First-principles data

[PET-MAD-S 1.6 (machine-learned potential)] zinc-blende FeN [F-43m, no. 216] (remark: without LO-TO splitting): highest phonon wavenumber at q = 0 (without LO–TO splitting) = 667 cm-1
[PBE+D3(BJ)+SOC] CsI [Fm-3m] (remark: without LO-TO splitting): highest phonon wavenumber at q = 0 (without LO–TO splitting) = 66 cm-1; vs measured: CsI (Pm-3m): highest zone-centre phonon = 63.7 cm⁻¹ (give or take 1.7)
[PBEsol] monoclinic Au2In2SeS3 [C2, no. 5] (remark: without LO-TO splitting): highest phonon wavenumber at q = 0 (without LO–TO splitting) = 338 cm-1
[PET-MAD-S 1.6 (machine-learned potential)] zinc-blende SiGe [F-43m], +3.6% biaxial strain in the (110) plane, other dimensions held (remark: without LO-TO splitting): highest phonon wavenumber at q = 0 (without LO–TO splitting) = 391 cm-1; vs measured: Si0.5Ge0.5 (diamond-type random alloy, Fd-3m): highest zone-centre phonon = 490 cm⁻¹ (film, 300 K, Raman scattering)
[MACE-MPA-0 (machine-learned potential)] tetragonal Zr2Cd [I4/mmm, no. 139] (remark: without LO-TO splitting): highest phonon wavenumber at q = 0 (without LO–TO splitting) = 170 cm-1
[PBE] orthorhombic SiC [Pmma, no. 51] (remark: without LO-TO splitting): highest phonon wavenumber at q = 0 (without LO–TO splitting) = 964 cm-1; vs measured: SiC (3C (zinc blende), F-43m): highest zone-centre phonon = 797.5 cm⁻¹ (292 K, FTIR reflectance)
[MACE-MPA-0 (machine-learned potential)] ZnAl2S4, sheet (remark: without LO-TO splitting): highest phonon wavenumber at q = 0 (without LO–TO splitting) = 535 cm-1
[PBEsol] rock-salt InN (remark: without LO-TO splitting): highest phonon wavenumber at q = 0 (without LO–TO splitting) = 277 cm-1; vs measured: InN (F-43m): highest zone-centre phonon = 457 cm⁻¹ (film, Raman scattering)
[SevenNet-0 (machine-learned potential)] orthorhombic BaSrZr2O6 [Amm2, no. 38] (remark: without LO-TO splitting): highest phonon wavenumber at q = 0 (without LO–TO splitting) = 737 cm-1
[rev-vdW-DF2] hexagonal ZrSiC2 [P-6m2, no. 187] (remark: without LO-TO splitting): highest phonon wavenumber at q = 0 (without LO–TO splitting) = 768 cm-1
[PET-MAD-S 1.6 (machine-learned potential)] monoclinic PbWO5 [Pm, no. 6] (remark: without LO-TO splitting): highest phonon wavenumber at q = 0 (without LO–TO splitting) = 844 cm-1
[PET-MAD-S 1.6 (machine-learned potential)] W2Se3S, 2D sheet (remark: without LO-TO splitting): highest phonon wavenumber at q = 0 (without LO–TO splitting) = 380 cm-1
[r2SCAN] cubic LuIn3 [Pm-3m, no. 221] (remark: without LO-TO splitting): highest phonon wavenumber at q = 0 (without LO–TO splitting) = 140 cm-1
[rVV10] cubic NiCu2Al [F-43m, no. 216], at 6 gigapascals (remark: without LO-TO splitting): highest phonon wavenumber at q = 0 (without LO–TO splitting) = 317 cm-1
[PBE+D3(BJ)] rhombohedral CdGeBr6 [R3, no. 146] (remark: without LO-TO splitting): highest phonon wavenumber at q = 0 (without LO–TO splitting) = 221 cm-1
[r2SCAN] HfSiO4 [I41/amd], +2.25% shear strain between [100] and [001] (remark: without LO-TO splitting): highest phonon wavenumber at q = 0 (without LO–TO splitting) = 1028 cm-1; vs measured: unstrained HfSiO4 (I41/amd): highest zone-centre phonon = 1022 cm⁻¹ (powder, Raman spectroscopy)
[rev-vdW-DF2] WS3 [Pm-3m], -2.4% biaxial strain in the (111) plane (remark: without LO-TO splitting): highest phonon wavenumber at q = 0 (without LO–TO splitting) = 418 cm-1
[SevenNet-0 (machine-learned potential)] rutile SnO2 [P4_2/mnm, no. 136], +1% (110) biaxial strain (remark: without LO-TO splitting): highest phonon wavenumber at q = 0 (without LO–TO splitting) = 681 cm-1; vs measured: unstrained SnO2 (rutile, P42/mnm): highest zone-centre phonon = 782 cm⁻¹ (single crystal, B2g)
[SevenNet-l3i5+D3(BJ) (machine-learned potential)] trigonal ScIn3N4 [P3m1, no. 156] (remark: without LO-TO splitting): highest phonon wavenumber at q = 0 (without LO–TO splitting) = 575 cm-1
[GFN1-xTB (tight binding)] C, 2D sheet, under an in-plane biaxial strain of +1.6% (remark: without LO-TO splitting): highest phonon wavenumber at q = 0 (without LO–TO splitting) = 1405 cm-1
[PBEsol] tetragonal PtGeSeTe [P4/mmm, no. 123] (remark: without LO-TO splitting): highest phonon wavenumber at q = 0 (without LO–TO splitting) = 191 cm-1
[PBEsol] α-cristobalite GeO2 (remark: without LO-TO splitting): highest phonon wavenumber at q = 0 (without LO–TO splitting) = 908 cm-1; vs measured: GeO2 (rutile-type, P42/mnm): highest zone-centre phonon = 873 cm⁻¹ (300 K, micro-Raman spectroscopy)
[PBEsol] trigonal GaAlN2 [P3m1, no. 156] (remark: without LO-TO splitting): highest phonon wavenumber at q = 0 (without LO–TO splitting) = 699 cm-1
[SevenNet-0 (machine-learned potential)] cubic Ge4Te3Se [Pm-3m, no. 221] (remark: without LO-TO splitting): highest phonon wavenumber at q = 0 (without LO–TO splitting) = 83 cm-1